## CoNiSi4 in I41/amd
GFN1-xTB (tight binding) results
atomic volume: 14 Å^3/atom

## TaVN2 in P-6m2, (10-10) biaxial strain, ε = -2.4%
GGA-PBE results
electronic DOS in a window of about ±0.2 eV centered on the Fermi energy: 0.103 states/eV per atom
average in-plane stress (tensile positive): -20.33 GPa

## CdHg2Se3 in C2
PBE0@PBE results
computed lowest direct band-gap energy E_dir: 1.985 eV

## cubic lutetium dihydride
GGA-PBEsol results
remark: without LO-TO splitting
highest phonon wavenumber at q = 0 (without LO–TO splitting): 1200 cm^-1
experiment: highest zone-centre phonon 1200 cm⁻¹ (powder, Raman spectroscopy)

## Si3GeTa2 in F222
PET-OMat-S (machine-learned potential) results
atomic volume: 17 Å^3/atom

## Co2GaAl in P4/mmm, [110] axis strained uniaxially by +1%
WC results
electronic DOS in a window of about ±0.2 eV centered on the Fermi energy: 0.522 states/eV per atom
average Fermi velocity: 2.548 10⁵ m/s

## In2AlPAs2 in Cm, pressure: 4 GPa
GGA-PBE results
lattice constant a: 13.65 Å
lattice parameter b: 4.127 Å
c-axis length: 5.838 Å
density ρ: 4.881 g/cm³
⟨d_NN⟩: 2.438 Å
minimum first-shell distance around Al: 2.335 Å

## rhombohedral perovskite potassium niobate, initial symmetry R3c
MACE-MPA-0 (machine-learned potential) results
energy relative to the R3m phase: 0.00 meV atom⁻¹

## ScPb2NbO6 in Pmm2
B3LYP results
computed VBM–CBM gap: 3.9 eV
experiment: ScPb2NbO6 (alloy, Pm-3m): band gap 3.2 eV (optical absorption edge)

## MnCo3PbGa3 in R3
GGA-PBEsol results
remark: doubtful
electronic DOS in a window of about ±0.2 eV centered on the Fermi energy: 0.402 states/eV per atom
spin polarization around the Fermi energy: -17.50 %

## bismuth scandate in R3c
GGA-PBEsol results
atomic volume: 14 Å^3/atom
experiment: BiScO3 (C2): volume 13.73 Å³/atom (diffraction)

## GaAlAs2 in Cm, (100) biaxial strain, ε = +0.8%
GFN1-xTB (tight binding) results
atomic volume: 23 Å^3/atom

## LuHg in Pm-3m, using the LuAu cell parameters
SCAN results
electronic DOS in a window of about ±0.2 eV centered on the Fermi energy: 0.467 states/eV per atom
average Fermi velocity: 7.281 10⁵ m/s

## Sc2MgO4 in R3m
SevenNet-l3i5 (machine-learned potential) results
compression modulus: 142 GPa

## bismuth oxytelluride in I4/mmm
PW91 results
remark: doubtful: it includes the strain energy of another functional's geometry
E_form: -0.9 eV atom⁻¹

## Sn2Si3Ge5 in R3m
GGA-PBEsol results
atomic volume: 24 Å^3/atom

## scheelite-type NaO4I in I4_1/a, pressure: 3 GPa
HSE06@PBE results
computed lowest direct band-gap energy E_dir: 3.892 eV

## HfTi3O8 in P2/c, P2/c configuration, 25% heteroatomic pairs
GFN1-xTB (tight binding) results
atomic volume: 11 Å^3/atom

## tungsten mononitride in P6_3mc
GGA-PBE results
electronic DOS in a window of about ±0.4 eV centered on the Fermi energy: 0.387 states/eV per atom

## TaNbRu2 in P4/mmm
PET-OMat-S (machine-learned potential) results
E_form: -0.3 eV atom⁻¹

## PbCl2 in P42/mnm
GGA-PBE results
atomic volume: 35 Å^3/atom
experiment: PbCl2 (Pnma): volume 25.91 Å³/atom (diffraction)

## BaTiTe3 in P6_3/mmc
SevenNet-l3i5 (machine-learned potential) results
Voigt–Reuss–Hill shear modulus: 7.85 GPa
Hill-averaged Young's modulus: 22.04 GPa
elastic stiffness c11: 56.38 GPa
elastic stiffness c12: 38.64 GPa
elastic stiffness c13: 26.56 GPa
elastic stiffness c33: 51.98 GPa

## rock-salt gallium nitride
GGA-PBEsol results
remark: without LO-TO splitting
highest phonon wavenumber at q = 0 (without LO–TO splitting): 242 cm^-1
experiment: GaN (F-43m): highest zone-centre phonon 552 cm⁻¹

## Ag2Cu2Al in Immm, -2.4% biaxial strain in the (100) plane
EAM (force field) results
strain energy per atom: 9.815 meV atom⁻¹
average in-plane stress (tensile positive): -4.243 GPa